DFT results

## Be<sub>2</sub>HfF<sub>8</sub> (beryllium hafnium fluoride) (I-4)
r²SCAN results
E<sub>form</sub>: -3.7 eV atom⁻¹

## Ca<sub>2</sub>TaN<sub>3</sub> (calcium tantalum nitride) (C2/m), gap: HSE06, wavelength: 589, thickness: 500
r²SCAN with independent particles and HSE06's gap, at 589 nm results
sub-direct-gap refractive index n(589 nm): 3.06
Δn at 589 nm (for hν < direct E<sub>g</sub>): 0.126

## PtTl (P6/mmm)
r²SCAN results
electron-phonon resistivity at 300 K: 17 μΩ cm

## monoclinic MoO2 (P21/c)
r²SCAN results
density: 6.47 g/cm³
decomposition energy (negative if stable): -102 meV/atom
atomisation energy per atom: 5.88 eV atom⁻¹
N(E<sub>F</sub>): 0.16 per eV per atom
expt.: density = 6.47 g/cm³ (distorted rutile), cohesive energy = 6.03 eV per atom (atomization enthalpy at 298 K, from measured heats, thermochemical cycle)

## BiSeCl (Pnma)
r²SCAN+rVV10 results
V/N: 27 Å^3/atom

## Sr<sub>2</sub>AuAs (strontium gold arsenide) (Fm-3m)
HSE06 results
calculated minimum direct band gap: 1.06 eV
density: 6.66 g/cm³
decomposition energy (negative if stable): 48 meV/atom

## NaVWO<sub>6</sub> (sodium vanadium tungsten oxide) (P-1)
r²SCAN results
E<sub>form</sub>: -2.4 eV atom⁻¹

## RbF<sub>3</sub> (rubidium fluoride) (Pnnm)
r²SCAN+rVV10 results
E<sub>form</sub>: -1.6 eV atom⁻¹

## Zr<sub>6</sub>OsPb<sub>2</sub> intermetallic (P-62m)
r²SCAN results
current spin polarisation (positive for majority spin): 0.0 %

## ScCuAsCl (P-3m1)
r²SCAN results
ε<sub>s</sub>: 18

## BiPO4 (C2)
PBEsol results
V/N: 13 Å^3/atom
expt.: BiPO4 (P21/m): volume = 13.44 Å³/atom (diffraction)

## Li<sub>2</sub>CuIn intermetallic (F-43m)
r²SCAN results
highest Γ-point phonon frequency without LO–TO splitting: 390 1/cm
minimum optical vibrational frequency: 134 1/cm
RMS phonon frequency: 248 1/cm

## alpha-BiB3O6 (C2), gap: HSE06, wavelength: 589, thickness: 500
HSE06, changed by as much as spin-orbit coupling changes PBE's results
calculated band gap with SOC: 4.87 eV
expt.: band gap = 4.55 eV (single crystal)

## ordered Hg<sub>0.25</sub>Zn<sub>0.75</sub>Se (I-42m)
HSE06 results
calculated minimum direct band gap: 1.62 eV

## Cu<sub>2</sub>NiSn intermetallic (F-43m)
r²SCAN results
density: 9.41 g/cm³
decomposition energy (negative if stable): 97 meV/atom
atomisation energy per atom: 3.93 eV atom⁻¹
N(E<sub>F</sub>): 0.36 per eV per atom

## Be3PdS4 (P42/mmc), temperature: 300, bands: hse06, carriers: holes, doping: 19
perturbation theory (r²SCAN) results
ε<sub>∞</sub> (AMSET input): 6.6